We ran r2SCAN on RuCeBa2O6 in No. 225 and found that its mean atomic volume is 15 Å^3/atom.
When YAgK2Cl6 in No. 14 is calculated with r2SCAN+rVV10, the mean atomic volume is 27 Å^3/atom.
We ran r2SCAN on Mg2Ru2As in P4/mbm and found that its mean atomic volume is 17 Å^3/atom.
We ran r2SCAN on InK5O4 in No. 59 and found that its mean atomic volume is 21 Å^3/atom.
We ran r2SCAN+rVV10 on Cs2N2S in No. 15 and found that its mean atomic volume is 28 Å^3/atom.
We ran r2SCAN+U on KMnF4·H2O in No. 15 and found that its mean atomic volume is 12 Å^3/atom. In the lab, it shows a volume of 11.75 Å³/atom (diffraction).
We ran r2SCAN on BaSrSi4 in C2221 and found that its mean atomic volume is 24 Å^3/atom.
We ran r2SCAN+rVV10 on TiS2 (titanium disulfide) in No. 194 and found that its mean atomic volume is 21 Å^3/atom. Measurements on TiS2 (C2/m) find a volume of 39.12 Å³/atom (diffraction).
When Ru4Zr5Hf in No. 123 is calculated with r2SCAN, the mean atomic volume is 18 Å^3/atom.
When ZrSrSi2O7 in No. 5 is calculated with r2SCAN, the mean atomic volume is 13 Å^3/atom. In experiments on ZrSrSi2O7 (P21/c), the volume is 13.28 Å³/atom (295 K, diffraction).
When Pt5Rh2Fe in No. 69 is calculated with r2SCAN, the mean atomic volume is 15 Å^3/atom.
When Bi2NiLa6 in No. 189 is calculated with r2SCAN+rVV10, the mean atomic volume is 32 Å^3/atom.
We ran r2SCAN on ZnPdRhMn in No. 216 and found that its mean atomic volume is 14 Å^3/atom.
When RbC4O2N2H3S in C2/m is calculated with r2SCAN, the mean atomic volume is 13 Å^3/atom. In the lab, it shows a volume of 12.85 Å³/atom (300 K, diffraction).
When Np3Se5 in Pnma is calculated with r2SCAN, the mean atomic volume is 26 Å^3/atom. When it is measured, the volume is 24.87 Å³/atom (100 K, diffraction).
When Ba4As2IBr in No. 10 is calculated with r2SCAN+rVV10, the mean atomic volume is 40 Å^3/atom.
We ran r2SCAN on Ti2CrNi in Fm-3m and found that its mean atomic volume is 13 Å^3/atom.
When GaZn2Ag5Mg in No. 36 is calculated with r2SCAN, the mean atomic volume is 17 Å^3/atom.
When YAgZn4 in P6/mmm is calculated with r2SCAN, the mean atomic volume is 18 Å^3/atom.
When GaTa2Zr in No. 63 is calculated with r2SCAN, the mean atomic volume is 19 Å^3/atom.
When Ca2ZrIr4Ga3 in P-4m2 is calculated with r2SCAN, the mean atomic volume is 19 Å^3/atom.
We ran r2SCAN on Ga2Ni4La3 in No. 12 and found that its mean atomic volume is 20 Å^3/atom. Experimentally, Ga2Ni4La3 (C2/m) has a volume of 19.89 Å³/atom (diffraction).
When AuTi4C2P in No. 187 is calculated with r2SCAN, the mean atomic volume is 13 Å^3/atom.
We ran r2SCAN on Ga3AuY3 in No. 12 and found that its mean atomic volume is 22 Å^3/atom.